DFT results

Compound & Space group & System & Method & Remark & Atomic volume [Å³/atom] & lab value \\
\hline
Al6SbAsTe4 & #12 & - & DFT (r2SCAN) & - & 23.5 & - \\
AgCo2Ru & #156 & P = 3 GPa & optB86b-vdW & - & 12.9 & - \\
Zn2CdSe2Te & #156 & - & DFT (r2SCAN) & - & 26.6 & - \\
Ca3BaSe4 & #123 & P = 6 GPa & PET-MAD-S 1.6 (machine-learned potential) & - & 26.3 & - \\
Co6Ti2ScLu3 & #8 & - & DFT (r2SCAN) & doubtful & 15.7 & - \\
Mg2GeSiAs4 & #82 & - & DFT (PBEsol) & - & 23.9 & - \\
Ba2TiZrO6 & Amm2 & - & DFT (PBEsol) & - & 13.8 & - \\
V2B3 & #63 & under uniaxial strain of +3% in the [100] direction & DFT (PBEsol) & - & 8.3 & unstrained V2B3 (Cmcm): volume = 8.41 Å³/atom (diffraction) \\
Zr3C2 & #164 & (11-20) biaxial strain, ε = -1.5% & hybrid DFT (HSE06) & - & 15.2 & - \\
GaNiPd & #129 & - & BEEF-vdW & - & 14.1 & - \\
LiNa7S4 & #6 & - & hybrid DFT (HSE06) & - & 20.2 & - \\
KTl3F4 & Pm & - & PET-MAD-S 1.6 (machine-learned potential) & - & 20.8 & - \\
BiLuRb2S4 & #10 & P = 4 GPa & hybrid DFT (HSE06) & - & 25.6 & - \\
B11 AuTi & #129 & - & DFT (LDA) & - & 16.0 & AuTi (Pm-3m): volume = 17.23 Å³/atom (diffraction) \\
AuCuAg & P3m1 & - & vdW-DF-cx & - & 15.3 & - \\
lanthanum sesquioxide & #62 & - & MACE-MPA-0+D3(BJ) (machine-learned potential) & - & 15.6 & La2O3 (Ia-3): volume = 18.62 Å³/atom (diffraction) \\